DFT results

Within HSE06@PBE, Bi2OS2 in P4/nmm, tetragonal is found to have a calculated minimum direct energy gap of 1.174 eV. When Bi2OS2 (P4/nmm) is measured, the band gap is 0.99 eV (tetragonal layered, CeOBiS2 type, powder, diffuse reflectance).
Within GGA-PBE, MgGeN2 in P3m1, trigonal (remark: doubtful: the gap is so narrow that the bands may be inverted) is found to have a conduction-band effective mass of 0.12 m_e.
face-centered cubic Cu was studied in PET-OMat-S (machine-learned potential), where its VRH shear modulus G equals 48.93 GPa, its Hill-averaged Young's modulus equals 132.0 GPa, its elastic stiffness constant C11 equals 177.9 GPa, its elastic stiffness constant C12 equals 128.9 GPa and its elastic stiffness constant C44 equals 77.52 GPa. Experiment gives Cu (Fm-3m) a shear modulus of 48.3 GPa (fcc), a Young's modulus of 125 GPa (fcc), a C11 of 169 GPa, a C12 of 121 GPa (fcc, single crystal, 298 K) and a C44 of 75.5 GPa.
Within SCAN, MgZnSc4O8 in F-43m, cubic is found to have a calculated minimum direct energy gap of 4.210 eV.
SiC in P-6m2, hexagonal was studied in GFN1-xTB (tight binding), where its bulk modulus equals 198 GPa. Experiment gives SiC (phase not stated) a bulk modulus of 234 GPa.
Within r2SCAN+D3(BJ), Au2ScGaS4 in P-3m1 is found to have a m_h* (harmonic average over directions) of 0.645 m_e, a VRH shear modulus G of 22.13 GPa, a Hill-averaged Young's modulus of 60.69 GPa, an elastic stiffness constant C11 of 95.77 GPa and an elastic stiffness constant C12 of 38.20 GPa.
GeSi3O8 in C2/m, monoclinic was studied in r²SCAN, where its lattice parameter along the a axis equals 8.467 Å, its length of lattice vector b equals 5.454 Å, its c-axis lattice parameter equals 4.245 Å, its ρ equals 4.827 g/cm³, its average nearest-neighbour interatomic distance equals 1.774 Å and its conventional unit cell angle β equals 90.45 deg.
Within PBEsol+D3, AlInGa2O6 in P-3m1, trigonal (under biaxial strain of +0.5% in the (0001) plane) is found to have a conduction-band effective mass of 0.23 m_e.